Computed values

We ran PBEsol on Sb_Ge in ordered Ge₀.₁₂₅Si₀.₈₇₅ (C2/m) (1 out of 6) (remark: doubtful: the cell isn't fully relaxed) and found that its ΔE_sub is 0.96 eV.

When Fe6Co2PdPtNi6 (Fmm2) is calculated with PBEsol, the formation energy per atom is -0.05 eV per atom.

When Pt substituting for Zn in wurtzite ZnSe (P63mc) (1 in 18) is calculated with r2SCAN, the total spin moment per cell is 2 Bohr magnetons and the largest on-site spin moment is 0.884 Bohr magnetons.

When Ge_Sn× (site 3 of 3) in ordered Sn₀.₇₅Ge₀.₂₅O₂ (Cm) (36-site supercell, all Δμ = 0 relative to the elemental phases) is calculated with PBEsol+D3(BJ) (remark: doubtful: it includes the strain energy of another functional's geometry), the E_f is 0.23 eV.

When In_Si in naquite (iron monosilicide) (1 out of 16) is calculated with PBEsol, the total spin moment per cell is 1.024 Bohr magnetons and the largest on-site spin moment is 0.209 Bohr magnetons.

Measurements on RbAg2FeV2O8 (P-3) find an ordered moment of 3.3 μB (for Fe, 1.5 K, neutron powder diffraction). When RbAg₂FeV₂O₈ (P3̄) is calculated with PBEsol (remark: not the ground state), the largest on-site spin moment is 3.832 Bohr magnetons.

We ran OFR2 on La substituting for W in WAl5 (P6322) (1 in 8) and found that its density of electronic states g(E) within roughly 0.4 eV on either side of the Fermi level is 0.307 states/eV per atom.

When SrCuAuSn₂ (P1) is calculated with optB86b-vdW, the calculated band gap Eg is 0.00 eV.

We ran PBEsol on Au_Ta (site 1 of 2) in SrTa₄O₁₁ (P6₃22) (1 out of 8) and found that its ΔE_sub is 11.53 eV.

We ran r2SCAN+rVV10 on W_Ti× (site 2 of 4) in WTi₈CrC₁₀ (C2/m) (cell size N_atoms = 40) and found that its density of electronic states g(E) within roughly 0.4 eV on either side of the Fermi level is 0.248 states/eV per atom, its spin polarization around the Fermi energy is 2.91 %, its total spin moment per cell is 4.564 Bohr magnetons and its largest on-site spin moment is 2.141 Bohr magnetons.

We ran vdW-DF-C09 on W3VS7Te (P3m1) and found that its density of electronic states g(E) within roughly 0.4 eV on either side of the Fermi level is 0.215 states/eV per atom, its spin polarization around the Fermi energy is -13.09 % and its largest on-site spin moment is 0.509 Bohr magnetons.

We ran r2SCAN on V_Ca× in Ca₂MgGa₃Al₄ (P4̄m2) (cell size N_atoms = 30) and found that its density of electronic states g(E) within roughly 0.4 eV on either side of the Fermi level is 0.243 states/eV per atom.

We ran HSE06 on Au_Ni (3-fold site) in SrNi₁₂B₆ (R3̄m) (x_Au = 4.17%) and found that its density of electronic states g(E) within roughly 0.4 eV on either side of the Fermi level is 0.320 states/eV per atom.

When Ta₃Mo (Fm3̄m) is calculated with HSE06, the density of electronic states g(E) within roughly 0.2 eV on either side of the Fermi level is 0.885 states/eV per atom and the Fermi velocity averaged over the Fermi surface is 7.106 10⁵ m/s.

We ran MACE-MPA-0 (machine-learned potential) on CoCuInBi (110) (Pmc2₁) (9.7 Å thick film) and found that its surface formation energy is 0.61 J/m2.

When V_Cu× (next to 4 As, 2 Cu and 8 Pd) in Pd₄Cu₃As (I4/mmm) (32-site supercell, all Δμ = 0 relative to the elemental phases) is calculated with HSE06 (remark: doubtful: it includes the strain energy of another functional's geometry), the E_f is 0.31 eV.